Simulation summary

## Cu2InGaO4 [P2/m], -1% uniaxial strain along [100]
revPBE+D3(BJ) results
average volume per atom: 12.5 Å^3/atom

## SnGeSi2O8 [C2]
r²SCAN results
ΔHf: -2.32 eV/atom

## wurtzite GaN [P63mc], uniaxially strained by -1.5% along [0001], zero transverse strain
GGA-PBEsol results
remark: doubtful
uniaxial stress (+ tensile, − compressive): -5.714 GPa

## ordered Ge0.75Si0.25 [P63mc]
GFN1-xTB (tight binding) results
lowest ω_opt(Γ) (< 0 if imaginary): 43.85 cm⁻¹

## Ba3ZrTi2O9 [Cmm2]
GGA-PBEsol results
remark: doubtful
harmonic average of the effective mass of holes over crystal directions: 1.299 m0

## HfTaSi2 [Immm]
GGA-PBE results
remark: doubtful: it includes the strain energy of another functional's geometry
ΔHf: -0.33 eV/atom

## NaAuTe [P4/nmm]
PET-OMAD-S (machine-learned potential) results
remark: without LO-TO splitting
highest phonon wavenumber at q = 0 (without LO–TO splitting): 155 cm⁻¹

## Ga3NPSb [P3m1]
PET-MAD-S 1.6 (machine-learned potential) results
average volume per atom: 19.6 Å^3/atom

## YGe2SbS5, sheet
HSE06@PBE results
calculated direct band gap: 1.220 eV

## CsPbBr3 [Amm2], +1.2% uniaxial strain along [010]
GGA-PBEsol results
maximum distance from Br to its first-shell neighbors: 2.991 angstrom
average transverse strain: -0.216 %

## cuprite-type Ag2O
LDA results
remark: doubtful
elastic modulus C11: 99.46 GPa
elastic modulus C12: 100.8 GPa
elastic modulus C44: -5.03 GPa

## ordered AlP0.25As0.75 [Pmm2]
PET-MAD-S 1.6 (machine-learned potential) results
ΔHf: -0.64 eV/atom

## NaSbF6 [Fm-3m]
GW (G0W0 from PBE) results
calculated direct band gap: 9.960 eV

## ordered Hf0.5Zr0.5CuSi2 [P4mm], +1% equibiaxial strain in (001)
GGA-PBE results
average volume per atom: 15.6 Å^3/atom

## ordered In0.4Ga0.6As [I-4m2], uniaxially strained by +2.25% along [110], zero transverse strain
GGA-PBEsol results
remark: without LO-TO splitting
highest phonon wavenumber at q = 0 (without LO–TO splitting): 253 cm⁻¹
experiment: unstrained In0.4Ga0.6As (alloy, F-43m): highest zone-centre phonon = 260 cm⁻¹ (far-infrared reflectivity)

## Ti [Im-3m]
SevenNet-0 (machine-learned potential) results
remark: doubtful: the cell is unstable against strain in DFT
B0: 93 GPa
experiment: bulk modulus = 89.6 GPa (β, adiabatic, just above the transformation temperature to the β-phase)